1. tetragonal WNi<sub>6</sub>In in P4/mmm: LDA ΔE<sub>f</sub> -0.1 eV atom⁻¹
2. monoclinic SnPb<sub>4</sub>SeTe<sub>4</sub> in C2/m, -1% axial strain in the [001] direction: MACE-MPA-0 (machine-learned potential) ΔE vs. the undeformed cell 0.365 meV atom⁻¹, uniaxial stress σ (positive in tension) -0.339 GPa
3. rhombohedral CaBi<sub>2</sub>TiO<sub>6</sub> in R3: rev-vdW-DF2+U electron effective mass m* 0.93 m₀
4. orthorhombic ordered Ga<sub>0.5</sub>Al<sub>0.5</sub>BN<sub>2</sub> in Amm2, under biaxial strain of -1.6% in the (001) plane: GGA-PBEsol ΔE vs. the undeformed cell 6.712 meV atom⁻¹, avg. in-plane stress (+ = tension) -8.163 GPa
5. LaGaSe2 in P21: GGA-PBEsol (remark: without LO-TO splitting) top zone-centre optical mode 222 cm-1
6. LaCuHfS4 in Imma: GGA-PBEsol minimum optical phonon frequency ω<sub>min</sub> at the Γ point (imaginary modes negative) -27.21 cm-1
7. ScGaAl2N4 in Pmm2, -1% biaxial strain in the (001) plane: r²SCAN static dielectric constant 10
8. Mg5Hg2S6Se in Imm2: PET-OMat-S (machine-learned potential) cell volume per atom 25 A^3/atom
9. B1 indium monoarsenide, under biaxial strain of +1% in the (001) plane: HSE density of electronic states g(E) within roughly 0.2 eV on either side of the Fermi level 0.500 states/eV per atom, Fermi velocity averaged over the Fermi surface 8.734 10⁵ m/s, ΔE vs. the undeformed cell 2.428 meV atom⁻¹, avg. in-plane stress (+ = tension) 1.637 GPa
10. tetragonal Ru<sub>3</sub>Pt<sub>2</sub>Ni in P4/mmm, under biaxial strain of +0.75% in the (100) plane: r²SCAN cell volume per atom 14 A^3/atom
11. RbAuF4 in Immm: r2SCAN+D3(BJ)-ATM ΔE<sub>f</sub> -2.0 eV atom⁻¹
12. rhombohedral AgInTe<sub>2</sub> (silver indium ditelluride) in R3m: r²SCAN ΔE<sub>f</sub> -0.3 eV atom⁻¹; vs expt.: AgInTe2 (I-42d): formation enthalpy = -115.1 kJ/mol (powder, 298 K, solid-state EMF at 420-489 K)